Simulation summary

According to SevenNet-0 (machine-learned potential), VTaNb$_2$N$_4$ [P4/mmm] has an elastic stiffness coefficient c$_{44}$ of 7.05 GPa and a ν$_H$ of 0.421. At the GGA-PBE level, PZT 50/50 (Pb$_2$ZrTiO$_6$) [P4/mmm] shows a formation energy of -2.35 eV atom⁻¹. At the revPBE level, CoAg [P-6m2] (no spin) (remark: doubtful) shows a density of states within about 0.4 eV of the Fermi energy of 1.974 states/eV per atom. At the GGA-PBEsol level, SnGe$_2$C$_3$ [Cm] shows a cell volume per atom of 13.2 Å3/atom. At the PBE+U level, CsCoV$_2$O$_7$ [P2/c] shows a calculated E$_{CBM}$ − E$_{VBM}$ over the mesh k-points only (may exceed the true E$_g$, taken as 0 if below 0.1 eV) of 1.88 eV. According to PET-MAD-S 1.6 (machine-learned potential), PbZnTe$_2$ [R$\bar{3}$m] has a bulk modulus of 46 GPa. At the GGA-PBEsol level, a two-dimensional crystal of ZrAsBr (under an in-plane biaxial strain of +2%) (remark: doubtful) shows an electron affinity (EA) of 4.47 eV. At the PBE0@PBE level, monoclinic AlInGa4As6 (aluminum indium gallium arsenide) [Cm] shows a calculated direct band gap of 1.910 eV. At the PET-OMAD-S (machine-learned potential) level, Cd$_2$Zn$_2$S$_3$Se [P3m1] ((0001) in-plane biaxial strain of -1.5%) shows a cell volume per atom of 22.3 Å3/atom. According to GGA-PBEsol, MgHf$_2$O$_5$ [Cmcm] (external pressure of 2.5 GPa) has a cell volume per atom of 12.9 Å3/atom. At the GGA-PBEsol level, Na$_2$Ni$_2$CS [P4mm] shows a cell volume per atom of 17.1 Å3/atom. At the PBE+D3 level, Si$_3$CO$_8$ [C2] shows a cell volume per atom of 11.5 Å3/atom. According to GGA-PBEsol, InGaAsSb [Pm] has a formation energy of -0.14 eV atom⁻¹. At the PET-MAD-S 1.6 (machine-learned potential) level, SnGe [F222] (-3.6% biaxial strain in (100), no Poisson relaxation) shows an energy relative to the unstrained structure of 31.42 meV atom⁻¹ and a mean in-plane stress σ$_∥$ (positive = tensile) of -6.618 GPa. According to PET-OMat-S (machine-learned potential), CoNiCu [P3m1] (-2% uniaxial strain along [1-100]) has a cell volume per atom of 11.0 Å3/atom. According to rev-vdW-DF2, NiPS3 [C2/m] (remark: doubtful) has a m$_e$* of 1.23 m0. According to GGA-PBE, CuAlCr4S8 [F-43m] (+0.5% biaxial strain in the (111) plane) has a unit-cell parameter a of 9.983 Å, a ρ of 3.705 g/cc, a ⟨d$_{NN}$⟩ of 2.325 Å, a min. S–1NN distance of 2.295 Å, a longest S bond length in the first coordination shell of 2.460 Å and an out-of-plane strain normal to (111) of -0.360 %. Experimentally, unstrained CuAlCr4S8 (F-43m) has a = 9.941 Å (300 K, synchrotron powder XRD). According to PET-OMAD-S (machine-learned potential), β-quartz silica (uniaxial [11$\bar{2}$0] strain of +1%) has a cell volume per atom of 13.9 Å3/atom. Measurements on unstrained SiO2 (P6222) find a volume of 13.23 Å³/atom (diffraction). According to PBE+D3(BJ), NbWV2Se8 [P3m1] (at 6 GPa) has a density of states within about 0.4 eV of the Fermi energy of 0.456 states/eV per atom, a spin polarization near the Fermi level of -14.16 % and a max. atomic spin moment m$_s$ of 0.769 μB. At the GLLB-SC level, zirconium tetrachloride (ZrCl$_4$) [P2/c] (external pressure of 6 GPa) shows a m$_e$* of 1.21 m0. According to GGA-PBE, TmMn$_6$InSn$_5$ [P$\bar{6}$m2] has a unit-cell parameter a of 5.436 Å and a c-axis length of 9.061 Å. According to GGA-PBE, TiSiO4 [Cmmm] (+1% biaxial strain in the (010) plane) has a unit-cell parameter a of 6.357 Å, a b lattice parameter of 6.349 Å, a c-axis length of 2.830 Å, a ρ of 4.069 g/cc, a ⟨d$_{NN}$⟩ of 1.854 Å and a min. Ti–1NN distance of 1.940 Å. At the revPBE level, TiW$_2$ [Cmmm] shows a calculated energy band gap of 0.00 eV. According to GGA-PBEsol, HfTi$_2$MoN$_4$ [P4/mmm] has a cell volume per atom of 10.1 Å3/atom.